| Crystal | Symmetry | System | Method | Remark | Result | lab value |
|---|---|---|---|---|---|---|
| InCsTe<sub>2</sub> | C2/c, monoclinic | - | SCAN | - | lattice parameter along the a axis 12.491 Å; length of lattice vector b 12.490 Å; cell length c 18.284 Å; lattice angle β 99.66 deg | - |
| BiSbTeSe<sub>2</sub> | R3m, rhombohedral | - | DFT-r2SCAN | of the electrons alone, at long wavelengths | index of refraction 4.29; optical anisotropy Δn 1.37 | - |
| hP12-WB<sub>2</sub> | P6<sub>3</sub>/mmc, hexagonal | - | r2SCAN0 | - | elastic tensor component C<sub>33</sub> 839 GPa; elastic tensor component C<sub>44</sub> 268 GPa; elastic tensor component C<sub>66</sub> 269 GPa | - |
| rock-salt TiN | Fm-3m | - | DFT-PBE | - | enthalpy of formation -1.72 eV/atom | formation enthalpy -336.07 kJ/mol (298 K) |
| K2ZnSn2Se6 | No. 130 | on the r2SCAN+rVV10 structure | TASK | - | calculated energy gap 2.31 eV | K2ZnSn2Se6 (tetragonal): band gap 1.71 eV |
| tenorite (CuO) | - | - | DFT-r2SCAN | - | volume per atom 10.8 Å³/atom | volume 9.85 Å³/atom (diffraction) |
| Ga<sub>4</sub>Pb<sub>4</sub>GeS<sub>12</sub> | P-42<sub>1</sub>c, tetragonal | - | DFT-HSE06 | - | calculated energy gap 3.20 eV | band gap 2.35 eV (optical spectrum) |
| CrSc<sub>3</sub>O<sub>6</sub> | R-3, rhombohedral | - | DFT-PBEsol | in its own antiferromagnetic order | magnetic moment 0.00 μ_B/atom | - |
| Bi4Si3O12 | I-43d | - | vdW-DF3-opt2 | - | volume per atom 14.4 Å³/atom | volume 14.38 Å³/atom (diffraction) |
| zircon-type VYbO<sub>4</sub> | - | - | LAK | - | lattice parameter along the a axis 7.067 Å; cell length c 6.294 Å | a = 7.043, c = 6.248 Å (zircon) |
| alpha-CsCl | - | - | DFT-PBEsol | - | elastic tensor component C<sub>33</sub> 37.6 GPa; elastic tensor component C<sub>44</sub> 9.0 GPa; elastic tensor component C<sub>66</sub> 9.0 GPa | C44 8.08 GPa (single crystal, 300 K) |
| pyrite-type PtSb<sub>2</sub> | Pa-3, cubic | - | optB86b-vdW | - | aggregate shear modulus 58.1 GPa; polycrystalline Young's modulus E 148 GPa; ν<sub>iso</sub> 0.277; elastic tensor component C<sub>11</sub> 220 GPa; elastic tensor component C<sub>12</sub> 55.8 GPa; elastic tensor component C<sub>13</sub> 55.8 GPa | C11 260 GPa (pyrite, single crystal, 298 K, ultrasonic pulse-echo), C12 68 GPa (pyrite, single crystal, 298 K, ultrasonic pulse-echo) |
| Cr<sub>5</sub>B<sub>3</sub> | I4/mcm, tetragonal | - | DFT-PBEsol | - | volume per atom 8.9 Å³/atom | volume 9.18 Å³/atom (diffraction) |
| dioptase (CuSiO<sub>3</sub>·H<sub>2</sub>O) | - | - | BEEF-vdW | - | Cu spin magnetic moment m<sub>s</sub> 0.62 μ_B | - |
| zinc-blende BeS | F-43m, cubic | - | vdW-DF2 | - | lattice parameter along the a axis 4.932 Å | a = 4.863 Å (zinc blende, 298 K, X-ray diffraction) |
| orthorhombic CaCl2 | Pnnm | - | B3LYP | - | calculated minimum direct band gap 7.05 eV | band gap 10.5 eV (single crystal, XPS and quantum yield) |
| CuDyGe | P6<sub>3</sub>mc, hexagonal | - | DFT-PBEsol | - | volume per atom 18.1 Å³/atom | - |
| B19 PdTi | - | - | vdW-DF-cx | - | enthalpy of formation -0.56 eV/atom | - |
| VLaI<sub>5</sub>O<sub>16</sub> | P2<sub>1</sub>/c, monoclinic | - | r2SCAN0 | - | lattice parameter along the a axis 7.482 Å; length of lattice vector b 17.999 Å; cell length c 12.638 Å; lattice angle β 124.20 deg | - |
| LuIr2 | Fd-3m | - | DFT-PBEsol | - | lattice parameter along the a axis 7.430 Å | a = 7.443 Å (C15) |
| MnPS<sub>3</sub> | C2/m, monoclinic | - | DFT-PBE | - | Mn spin magnetic moment m<sub>s</sub> 4.18 μ_B | ordered moment 4.43 μB (for Mn, by neutron diffraction) |
| normal spinel Al<sub>2</sub>MgO<sub>4</sub> | - | - | B3LYP | - | static k value 8.2 | static permittivity 8 (spinel, 298 K, at 1 MHz) |
| Cd<sub>4</sub>As<sub>2</sub>I<sub>3</sub> | Pa-3, cubic | - | SCAN | - | lattice parameter along the a axis 13.091 Å | a = 12.993 Å (diffraction) |
| beta-Ag<sub>2</sub>Te | - | - | RPBE | - | calculated energy gap 0.00 eV | band gap 0.06 eV (bulk) |